Crystal & Space group & Functional & Remark & Top optical phonon [cm⁻¹] & lab value \\
\hline
monoclinic scandium orthoniobate (ScNbO$_{4}$) & C2/c, no. 15 & r2SCAN & without LO-TO splitting & 808 & - \\
tetragonal AlBiCo$_2$Nb$_2$ & I-42d, #122 & r2SCAN & without LO-TO splitting & 357 & - \\
Pb2CdTeO6 & C2/c & r2SCAN & without LO-TO splitting & 697 & - \\
tetragonal KN3 & I4/mcm & r2SCAN & without LO-TO splitting & 2109 & highest zone-centre phonon 2002 cm⁻¹ (infrared) \\
orthorhombic Zn$_{3}$CoO$_{4}$ & Pmn2$_{1}$, no. 31 & r2SCAN+U & without LO-TO splitting & 545 & - \\
RbMgI3 & Pnma & r2SCAN+rVV10 & without LO-TO splitting & 260 & - \\
hexagonal SrAs$_{2}$O$_{6}$ & P6$_{3}$/mcm, no. 193 & r2SCAN & without LO-TO splitting & 779 & - \\
triclinic Ge$_{3}$(PO$_{4}$)F$_{3}$ & P1, no. 1 & r2SCAN & without LO-TO splitting & 1061 & - \\
trigonal AgCu(BF$_{4}$)$_{2}$ & P-3m1, no. 164 & r2SCAN & has imaginary modes; without LO-TO splitting & 1127 & - \\
orthorhombic BaLu$_{2}$O$_{4}$ & Cmcm, no. 63 & r2SCAN & without LO-TO splitting & 599 & - \\
33R-carborundum & - & r2SCAN & without LO-TO splitting & 967 & SiC (3-layer polytype, F-43m): highest zone-centre phonon 795 cm⁻¹ (Raman) \\
wurtzite lithium bromide & - & r2SCAN & without LO-TO splitting & 340 & LiBr (Fm-3m): highest zone-centre phonon 171 cm⁻¹ (film, 295 K, far-infrared transmission minimum) \\
trigonal BaMg$_{2}$FeH$_{8}$ & P-3m1, no. 164 & r2SCAN & without LO-TO splitting & 1867 & - \\
YbHg3 & P63/mmc & r2SCAN & without LO-TO splitting & 104 & - \\
tetragonal NaLi$_{3}$GeO$_{4}$ & I4$_{1}$/a, no. 88 & r2SCAN & without LO-TO splitting & 807 & - \\
rhombohedral Rh$_{3}$InSnSe$_{2}$ & R-3m, no. 166 & r2SCAN & without LO-TO splitting & 297 & - \\
cubic copper thiochromite (CuCr$_{2}$S$_{4}$) & Fd-3m, no. 227 & r2SCAN & without LO-TO splitting & 384 & - \\
Dion–Jacobson layered perovskite CsBa$_{2}$Nb$_{3}$O$_{10}$ & - & r2SCAN & without LO-TO splitting & 951 & - \\
CaZnSi$_{2}$O$_{6}$ clinopyroxene & - & r2SCAN & without LO-TO splitting & 1051 & - \\
Ag3VO4 & C2/c & r2SCAN & without LO-TO splitting & 819 & highest zone-centre phonon 822 cm⁻¹ (powder, 295 K, Raman spectroscopy) \\
cubic TiTc & Pm-3m, no. 221 & r2SCAN & without LO-TO splitting & 269 & - \\
rhombohedral Ba$_{2}$Mg(BO$_{3}$)$_{2}$ & R-3m, no. 166 & r2SCAN & without LO-TO splitting & 1228 & - \\
Zn(N3)2 & C2 & r2SCAN & without LO-TO splitting & 2230 & - \\
orthorhombic potassium cuprate(III) (KCuO$_{2}$) & Cmcm, no. 63 & r2SCAN & without LO-TO splitting & 686 & - \\
Cu3SbSe4 & I-42m & r2SCAN & without LO-TO splitting & 206 & - \\
cubic Y$_{3}$InC & Pm-3m, no. 221 & r2SCAN & without LO-TO splitting & 336 & - \\
LaZnB5O10 & P21/c & r2SCAN & without LO-TO splitting & 1462 & - \\
monoclinic K(H$_{3}$PO$_{4}$)(H$_{2}$PO$_{4}$) & P2$_{1}$/c, no. 14 & r2SCAN & without LO-TO splitting & 3151 & - \\
monoclinic LiYSiO$_{4}$ & P2$_{1}$/c, no. 14 & r2SCAN & without LO-TO splitting & 1002 & - \\
cubic Yb$_{2}$RuH$_{6}$ & Fm-3m, no. 225 & r2SCAN & without LO-TO splitting & 1777 & - \\
tetragonal silver hexafluorotantalate (AgTaF$_{6}$) & P4$_{2}$/mcm, no. 132 & r2SCAN & has imaginary modes; without LO-TO splitting & 691 & - \\
tetragonal ZnInAlSe$_{4}$ & I-4, no. 82 & r2SCAN+rVV10 & without LO-TO splitting & 386 & - \\